Calculated properties

compound, space group, case, method, remark, highest Γ-point phonon frequency [cm^-1], measured
chalcopyrite lithium indium ditelluride, -, -, PET-OMAD-S (machine-learned potential), without LO-TO splitting, 331, -
VZn3, Pm-3m, at 2 GPa, PBEsol, without LO-TO splitting, 285, -
B1 common salt, -, -, PBE, without LO-TO splitting, 151, "NaCl (Fm-3m): highest zone-centre phonon = 164 cm⁻¹ (film, far-infrared transmission)"
TiWCo6, No. 187, -, r²SCAN, without LO-TO splitting, 319, -
YAg2, No. 139, -, PBEsol, without LO-TO splitting, 176, -
rocksalt tin monoarsenide, No. 225, at 4.5 gigapascals, PET-MAD-S 1.6 (machine-learned potential), without LO-TO splitting, 82, -
Cd2MgS3, Imm2, -, PBEsol, without LO-TO splitting, 340, -
hcp zinc metal, No. 194, -, PET-OMat-S (machine-learned potential), doubtful: it relaxed to a cell whose proportions differ from the given one's by over 8%; without LO-TO splitting, 169, "highest zone-centre phonon = 4.57 THz, or 152 cm⁻¹ (hcp, 80 K, Γ3+ mode)"
Cd3SnS4, P4/mmm, -, PET-OMAD-S (machine-learned potential), without LO-TO splitting, 254, -
white tin (elemental tin), -, -, GFN1-xTB (tight binding), without LO-TO splitting, 210, "highest zone-centre phonon = 125.1 cm⁻¹ (beta-Sn, body-centred tetragonal, 300 K, Raman scattering)"
Li2GeN2, I4/mmm, -, PBEsol, without LO-TO splitting, 952, -
B1 rubidium chloride, -, at 2 gigapascals, PET-OMAD-S (machine-learned potential), without LO-TO splitting, 141, "RbCl (Fm-3m): highest zone-centre phonon = 118 cm⁻¹ (film, far-infrared transmission)"
LuBi2O4Br, No. 123, -, PBEsol, without LO-TO splitting, 537, -
anatase TiO2, I41/amd, at 4.5 GPa, LDA, without LO-TO splitting, 663, "TiO2 (anatase, I41/amd) at ambient pressure: highest zone-centre phonon = 639 cm⁻¹ (powder, Raman)"
Ta2WN3, No. 189, -, PBEsol, without LO-TO splitting, 675, -
BaS3, P-421m, -, PET-OMAD-S (machine-learned potential), without LO-TO splitting, 460, -
Hf2TiN3, I4/mmm, -, PBEsol, without LO-TO splitting, 633, -
AuAg2Cd, P-3m1, -, PBEsol, without LO-TO splitting, 166, -
B2 ZrZn, -, -, PBEsol, without LO-TO splitting, 180, -
WTaCSi, Pmm2, -, PBEsol, without LO-TO splitting, 669, -
TaW7, No. 229, -, PBEsol, without LO-TO splitting, 226, -
LiGa2Sn, No. 225, -, PBEsol, without LO-TO splitting, 199, -
Sc3BSn, No. 221, -, PBEsol, without LO-TO splitting, 495, -
BaGaGeH, No. 156, -, PET-OMAD-S (machine-learned potential), without LO-TO splitting, 1136, -